Simulation summary

MACE-MPA-0 (machine-learned potential) predicts that tetragonal Ba5Sb2OS (#123) has an arithmetic mean of the Voigt and Reuss shear moduli of 19.07 GPa, a Hill Young's modulus E_H of 47.84 GPa, a c11 of 62.82 GPa, a c12 of 16.57 GPa, a c13 of 17.81 GPa and a c33 of 62.36 GPa.
r2SCAN gives orthorhombic RuTiSi (#62) (+2% uniaxial strain along [010]) an E_strain of 2.921 meV atom⁻¹ and a uniaxial tensile stress (negative in compression) of 3.325 GPa.
rVV10 gives tetragonal CS2 (carbon disulfide) (#136) (remark: without LO-TO splitting) a top zone-centre optical mode of 1478 cm-1. Experiment gives CS2 (Cmce) a highest zone-centre phonon of 1530 cm⁻¹ (ATR infrared).
r²SCAN+D3(BJ) predicts that trigonal ZrN2O6F2 (#164) has a CBM effective mass of 0.85 m0.
r2SCAN predicts that tetragonal CdPt2Cr (#123) (-2.4% uniaxial strain along [110]) has a DOS near E_F (about ±0.4 eV) of 0.659 states/eV per atom, a largest on-site spin moment of 2.966 μ_B, an E_strain of 4.401 meV atom⁻¹ and a uniaxial tensile stress (negative in compression) of -3.784 GPa.
r2SCAN gives tetragonal CuCoO4 (#109) (at 8 GPa) a magnetic moment of 0.32 μB per atom.
LDA gives CaTaO2 (C2/m) (remark: doubtful: it includes the strain energy of another functional's geometry) an E_form of -2.44 eV atom⁻¹.
BLYP gives monoclinic Zn2SnPbTe4 (#12) (remark: doubtful: it includes the strain energy of another functional's geometry) an E_form of -0.24 eV atom⁻¹.
PBEsol predicts that monoclinic Nb2CrHfC4 (#12) (no spin) has a mean atomic volume of 10.6 Å^3/atom.
r2SCAN gives Y4ZnPdAu2Al8 (Cm) (-1.5% uniaxial strain along [001]) a distance from Zn to its farthest first-shell neighbor of 3.067 angstrom and a mean transverse strain ε_trans of 0.370 %.
MVS gives tetragonal USbTe (#139) a DOS near E_F (about ±0.2 eV) of 0.471 states/eV per atom, a spin polarization ratio near the Fermi energy of 71.36 % and a largest on-site spin moment of 2.720 μ_B. Measurements on USbTe (tetragonal P4/nmm) find an ordered moment of 1.93 μB (single crystal, for U, magnetization).
HSE06 gives Sc4AlC2Pb (P-6m2) a softest optical mode frequency at q = 0 (negative if unstable) of 57.18 cm-1.